Computed values

At the PET-OMat-S (machine-learned potential) level, rock-salt LaP in Fm-3m (+1.2% biaxial strain in the (001) plane) shows a cell volume per atom of 28.3 Å³ per atom. When unstrained LaP (Fm-3m) is measured, the volume is 27.18 Å³/atom (diffraction). According to r2SCAN, PbAlAsSe in P4/mmm, #123 has a cell volume per atom of 23.9 Å³ per atom. According to SCAN, Pb4C3Ge in Amm2, #38 has a cell volume per atom of 22.2 Å³ per atom. At the PET-OMAD-S (machine-learned potential) level, Hf2Ti3SiCN3 in Imm2, #44 (3 GPa) shows a cell volume per atom of 12.3 Å³ per atom. At the PBE level, Pb2ZnReO6 in Fm-3m, #225 shows a cell volume per atom of 13.2 Å³ per atom. At the PET-OMat-S (machine-learned potential) level, MnZnTe2 in R3m (remark: not the ground state) shows a cell volume per atom of 30.9 Å³ per atom. According to PBEsol, W3TeO12 in Amm2, #38 has a cell volume per atom of 13.8 Å³ per atom. At the SevenNet-0+D3(BJ) (machine-learned potential) level, KCdSb in P4/nmm, #129 (-0.75% [110] uniaxial strain) shows a cell volume per atom of 31.1 Å³ per atom. At the PET-OMat-S (machine-learned potential) level, CdGaGeH in P3m1 shows a cell volume per atom of 18.8 Å³ per atom. At the PBEsol level, Ti3Ni3GeSi2 in P-62m, #189 shows a cell volume per atom of 13.1 Å³ per atom. At the PBE+D3(BJ) level, Bi2Te2S in R-3m, #166 (+1.2% equibiaxial strain in (0001)) shows a cell volume per atom of 30.9 Å³ per atom. When unstrained Bi2Te2S (R-3m) is measured, the volume is 32.29 Å³/atom (diffraction). At the PBE level, K2MgHfO4 in C2/m, #12 shows a cell volume per atom of 14.0 Å³ per atom.